DFT results

Compound & Symmetry & System & Functional & Remark & net magnetic moment μ [Bohr magnetons per atom] & observed \\
\hline
hexagonal TiAg3 & P6_3/mmc & - & AM05 & - & 0.21 & - \\
orthorhombic Ca2VO3 & Immm & +1.6% uniaxial strain along [010] & HISS & - & 0.00 & - \\
tetragonal TiVNi2Si4 & P4/mmm & - & r2SCAN & - & 0.14 & - \\
tetragonal Ti2AuAg3 & P4mm & on the lattice of Sc2AuAg3 & r2SCAN & - & 0.25 & - \\
orthorhombic Fe3MnB2 & Fmm2 & - & PBEsol & - & 0.90 & - \\
cubic MnGa & P2_13 & - & LDA & - & 1.48 & - \\
MnCoTe & F-43m & -3% uniaxial strain along [111] & r2SCAN & - & 1.33 & - \\
rhombohedral CrRu2Sn & R-3m & - & LDA & - & 0.00 & - \\
orthorhombic HfNi5 & Cmmm & on the lattice of HfPd5 & HSE12s & - & 0.75 & - \\
IrMnTe4 & P2/m & - & r²SCAN+rVV10 & - & 0.51 & - \\
TaCo2Ga & Fm-3m & - & r2SCAN & - & 0.50 & - \\
GdCuMnGe2 & I-4m2 & -3.6% biaxial strain in the (100) plane & MVS & - & 2.17 & - \\
Cr2CoAl3 & P4/mmm & - & LDA & not the ground state & 0.86 & - \\
monoclinic LaFeCo2 & C2/m & - & HSE06 & - & 1.48 & - \\
cubic Ca2ZrMnO6 & Fm-3m & on the lattice of Sr2ZrMnO6 & PBEsol & - & 0.30 & - \\
V2SnPtS8 & P3m1 & - & rVV10 & - & 0.17 & - \\
TiGe & Imm2 & on the lattice of SnGe & LDA & - & 0.55 & - \\
Co2MnSn & Fm-3m & - & r2SCAN & - & 1.30 & saturation moment per atom 1.235 μB (powder, 5 K, SQUID) \\
tetragonal Na2MnGeS4 & I-4 & - & HISS & - & 0.00 & - \\
hexagonal Ti2V3CN4 & P-6m2 & - & MS-PBEl & - & 0.12 & - \\
cubic Sm3CoSn & Pm-3m & on the lattice of La3CoSn & PBEsol & doubtful & 3.38 & - \\
cubic ScCo2Pb & Fm-3m & - & PBEsol & - & 0.27 & - \\
MnFe2Si & Fm-3m & +1.5% uniaxial strain along [001] & r2SCAN & - & 0.75 & unstrained MnFe2Si (Fm-3m): saturation moment per atom 0.4625 μB (2 K, spontaneous magnetization) \\
monoclinic Hf2TaVS4Se4 & C2/m & - & LDA & - & 0.15 & - \\
L21 Co2FeSi & - & -3.6% uniaxial strain along [001], other dimensions held & r2SCAN & - & 1.48 & unstrained Co2FeSi (Heusler L2_1, Fm-3m): saturation moment per atom 1.5 μB (low temperature magnetometry) \\
tetragonal Ba2V2Se2OF2 & I4/mmm & - & PBEsol & not the ground state; doubtful: it relaxed to a cell whose proportions differ from the given one's by over 8% & 0.26 & - \\
cubic NbIrTiAl & F-43m & - & HSE06 & not the ground state & 0.75 & - \\
FeGe2 & I4/mcm & -2.4% uniaxial strain along [001], other dimensions held & LDA & - & 0.35 & - \\
tetragonal Mn2FeCoAl8 & I4/mmm & - & HSE06 & - & 0.30 & - \\
Mg2YFe2 & I4/mmm & - & optB88-vdW & - & 0.63 & - \\
trigonal Mo2SSe2Te & P3m1 & on the lattice of Hf2SSe2Te & SCAN+rVV10 & - & 0.67 & - \\
MnFeB2 & Amm2 & - & AM05 & - & 0.75 & MnFeB2 (alloy, Pnma): saturation moment per atom 0.6816 μB (magnetometry) \\